Ba1 Co1 Ga6 [No. 123] by DFT-PBEsol => density 6.85 g/cm³, states at Fermi level 0.46 per eV per atom
O32 Pd1 Sn7 Sr16 [No. 10], (001) facet by DFT-r2SCAN => surface energy 2.00 J/m2
cubic N2O4 [Im-3] by derived from HSE06, and from the study of self-trapping (r2SCAN+rVV10, with the carrier's self-interaction removed), with any spin-orbit correction => computed band gap, with any spin-orbit shift, less the depth of the self-trapped hole's level 2.60 eV
RhTe [P63/mmc], no spin by r2SCAN+rVV10 => computed band gap 0.00 eV
Ga4 O7 Sr1 [No. 15] by DFT-HSE06 => volume 14.3 Å³/atom; vs measured: volume = 14.11 Å³/atom (diffraction)
C1 N4 Ti8 [No. 115] by DFT-HSE06 => computed band gap 0.00 eV
Hf1 La2 Mg2 O12 W1 Zn2 [No. 13], (100) facet by DFT-r2SCAN => surface energy 1.28 J/m2
Ca7 Mg2 N6 [No. 12], (401) facet by r2SCAN+U => surface energy 0.85 J/m2
Fe4 Sc1 Ta1 [No. 187], (10-10) facet by DFT-r2SCAN => surface energy 2.42 J/m2
α-SeO<sub>2</sub> by DFT-r2SCAN => electronic permittivity by r2SCAN 3.92
Sr11CaGdBi11Cu12S36 [Pm] by DFT-r2SCAN => volume 22.6 Å³/atom
Fe2 Ge2 Mn1 [No. 51] by DFT-r2SCAN => shear modulus 71 GPa, Young's modulus 175 GPa